First-principles data

r2SCAN gives the GdFeNi4 (301) surface in Pmma a surface energy of 2.03 J/m².
r2SCAN+rVV10 predicts that Be2MnTe3 in Imm2 has an atomic volume of 25.0 Å³/atom.
r2SCAN, for the best-conducting or the mean polarisation predicts that Zr2NTe2 in P-3m1 (remark: above a zero of ε1 at 2.32 eV that is too damped to count) has a lowest plasmon energy for the electric field along the most conductive direction or averaged over directions of 17.59 eV.
an independent-particle absorption spectrum (r2SCAN, shifted to HSE06's gap) gives Mg3Al4C4S in P63/mmc (gap: HSE06, wavelength: 633, thickness: 500) a computed optical absorption edge minus bandgap of 1.36 eV, a refractive index at 633 nm of 2.66 and a birefringence at 633 nm of 0.162.
PBEsol predicts that the ZrNb2W (111) surface in Fm-3m has a WF of 3.54 eV.
Boltzmann equation in r2SCAN+U gives CuO in P42/mmc (temperature: 300) a mean relative phonon linewidth at 300 K (BTE, r2SCAN+U) of 0.80 % and an off-diagonal share of the phonon thermal conductivity at 300 K in an r2SCAN+U BTE calculation of 0.61 %.
phonons at Γ and the response to a field (r2SCAN+rVV10) gives Pb8S11 in C2 (temperature: 300, bands: hse06, carriers: holes, doping: 19) an εs (AMSET input) of 137.3 and an effective phonon energy for polar optical scattering of 26 meV.
r2SCAN gives Na2Ni2Co3AlO12 in C2/m an incompressibility of 79 GPa.
r2SCAN gives ordered In0.8Ga0.2N in Cmc21 an atomic volume of 14.6 Å³/atom.
Boltzmann equation in r2SCAN predicts that Cs2RbCdGaTe4 in P212121 (temperature: 300) has a mean κ_lat at T = 300 K obtained by solving the phonon Boltzmann equation with r2SCAN force constants of 0.26 W/mK, a smallest eigenvalue of the κL tensor at 300 K (r2SCAN-BTE) of 0.22 W/mK, a r2SCAN Boltzmann-transport lattice thermal conductivity anisotropy (highest/lowest direction) at 300 K of 1.39, a mean fractional phonon linewidth ⟨Γ/ω⟩ at T = 300 K from r²SCAN of 4.2 % and a proportion of the phonon thermal conductivity due to interband tunnelling at 300 K in r2SCAN of 36 %.
r2SCAN predicts that WMo2Tc3Al in P4/mmm has an atomic volume of 14.9 Å³/atom.
Boltzmann equation in r2SCAN+rVV10 gives Ag2CdP8 in P21/c (temperature: 300) a mean κ_lat at T = 300 K obtained by solving the phonon Boltzmann equation with r2SCAN force constants of 0.94 W/mK, a smallest eigenvalue of the κL tensor at 300 K (r2SCAN-BTE) of 0.71 W/mK, a r2SCAN Boltzmann-transport lattice thermal conductivity anisotropy (highest/lowest direction) at 300 K of 1.68, an average phonon broadening relative to mode frequency at 300 K from the BTE with the r2SCAN functional of 3.55 % and a proportion of κL due to wave-like phonon tunnelling at 300 K (Boltzmann equation, r2SCAN) of 18.91 %.
PBEsol with the coupling to phonons gives V5CN4 in P-6m2 a Sommerfeld coefficient of 11.66 mJ/(mol K²).
r2SCAN+rVV10 gives Cs4HgCdSn2 in P42/m a magnetization M of 0.00 μB/atom.
r2SCAN+rVV10 predicts that PF3 in R3m has a formation energy from the elements of -2.51 eV/atom.
r2SCAN gives CaRe2O8 in P213 a computed lowest direct bandgap of 4.78 eV.
HSE06 predicts that BeH2 in I-42d has a magnetization M of 0.00 μB/atom.
HSE06 gives ullmannite-type IrSbSe in P213 a computed lowest direct bandgap of 2.06 eV.
r2SCAN+rVV10 predicts that K3Cu5Se5 in Cmcm has a reflectance contrast between polarisations at 633 nm of 3 points.
HSE06+D3 gives K2BaBi2 in R-3m a computed band gap of 0.00 eV.
r2SCAN+rVV10 predicts that NaGe3N4 in Pbca has a formation energy from the elements of -0.32 eV/atom.
HSE06 predicts that Mg2Hf(CN2)N2 in P-3m1 has a computed lowest direct bandgap of 3.67 eV.
HSE06 predicts that K2Zn3SnP4 in Cm has an atomic volume of 23.3 Å³/atom.
r2SCAN gives ScHfCu in I4mm a formation energy from the elements of -0.08 eV/atom.
HSE06, on the structure from r2SCAN, of the electrons alone, at long wavelengths predicts that sulvanite-type Cu3VTe4 has a HSE06-calculated refractive-index anisotropy Δn of 0.000 and a HSE06 refractive index of 2.950.
r2SCAN predicts that Cu3GaAl2O6 in P-3m1 has a crystal density of 5.55 g/cm³, an energy above the convex hull of competing phases of 9 meV atom⁻¹ and a cohesive energy of 5.25 eV/atom.
vdW-DF3-opt2 predicts that Na4Li2GeSbS2 in I4/mmm has a crystal density of 2.92 g/cm³, an energy above the convex hull of competing phases of 123 meV atom⁻¹ and a Fermi-level density of states of 0.22 per eV per atom.
r2SCAN predicts that Sr4V2O4(Se2O5)(SeO3)4 in Fdd2 has an atomic volume of 15.0 Å³/atom. As measured, it has a volume of 14.90 Å³/atom (296 K, diffraction).
r2SCAN predicts that the RuBe3 (221) surface in Pmma has a surface energy of 2.73 J/m².
r2SCAN+rVV10 gives KAgAu in Cmcm a formation energy from the elements of -0.12 eV/atom.
r2SCAN predicts that BiMgAlS4 in P4/nnc has a magnetization M of 0.00 μB/atom.
r2SCAN gives NbBO4 in I41/amd (temperature: 300) a lattice thermal conductivity κL in the c direction at 300 K from the phonon BTE with the r2SCAN functional of 46.24 W/mK.